compound	space group	system	method	result	measured
HfScN2	P4/mmm	-	DFT-PBEsol	ρ 9.332 g/cm3; mean NN distance 2.232 angstrom; average distance from Hf to its 6 nearest neighbors 2.236 angstrom; average distance from Sc to its 6 nearest neighbors 2.236 angstrom	-
Al2YScN4	R3m	-	DFT-PBEsol	ρ 4.824 g/cm3; mean NN distance 2.162 angstrom; a 3.099 angstrom; lattice parameter c 30.28 angstrom; ⟨d⟩ from the Y site to its 6 NNs 2.321 angstrom	-
ordered In0.5Ga0.5Sb	P4/mmm	-	DFT-PBEsol	ρ 6.970 g/cm3; mean NN distance 2.926 angstrom; a 4.175 angstrom; lattice parameter c 5.851 angstrom; ⟨d⟩ from the Sb site to its 6 NNs 2.943 angstrom	-
A15 SnTa3	-	-	DFT-r2SCAN	ρ 14.77 g/cm3; mean NN distance 2.728 angstrom; a 5.299 angstrom; ⟨d⟩ from the Ta site to its 14 NNs 3.079 angstrom	a = 5.276 Å (diffraction)
PdK2F4	P4/mmm	-	DFT-r2SCAN	ρ 3.416 g/cm3; mean NN distance 2.195 angstrom; lattice parameter c 3.425 angstrom; average distance from the F site to its first coordination shell 1.972 angstrom	-
Mg4H5F3	Imm2	-	DFT-PBEsol	ρ 2.112 g/cm3; mean NN distance 1.949 angstrom; a 6.058 angstrom; b-axis lattice constant 6.340 angstrom; lattice parameter c 6.521 angstrom; average distance from F to its 3 nearest neighbors 1.990 angstrom	-
MoZrN2	P-6m2	-	DFT-PBEsol	ρ 8.351 g/cm3; mean NN distance 2.177 angstrom; a 2.977 angstrom; lattice parameter c 5.573 angstrom; ⟨d⟩ from the Zr site to its 6 NNs 2.289 angstrom	-
c-BN	-	biaxial ε_∥ = +1%, (001) plane	DFT-PBEsol	ρ 3.458 g/cm3; mean NN distance 1.570 angstrom; shortest center-to-vertex distance in the N coordination polyhedron 1.570 angstrom; maximum distance from N to its first-shell neighbors 1.570 angstrom; lattice strain perpendicular to the (001) planes -0.462 %	unstrained BN (zincblende, F-43m): density = 3.49 g/cm³ (ceramic, sintered compact)
Ga2CuLiTe4	I-4	-	DFT-PBEsol	ρ 5.367 g/cm3; mean NN distance 2.593 angstrom; a 6.092 angstrom; lattice parameter c 12.01 angstrom; average distance from Li to its 4 nearest neighbors 2.671 angstrom; average distance from Cu to its 4 nearest neighbors 2.560 angstrom	-
A15 AuV3	-	-	DFT-PBEsol	ρ 10.47 g/cm3; mean NN distance 2.474 angstrom; a 4.805 angstrom; ⟨d⟩ from the V site to its 14 NNs 2.792 angstrom	a = 4.88 Å (A15)
PbSnSe2	P4/mmm	-	DFT-PBEsol	ρ 7.331 g/cm3; mean NN distance 3.014 angstrom; average distance from Pb to its 6 nearest neighbors 3.015 angstrom; average distance from Sn to its 6 nearest neighbors 3.015 angstrom	-
OsZr	Pm-3m	-	DFT-PBEsol	ρ 13.65 g/cm3; mean NN distance 2.812 angstrom; a 3.247 angstrom; ⟨d⟩ from the Os site to its 8 NNs 2.812 angstrom	a = 3.263 Å (diffraction)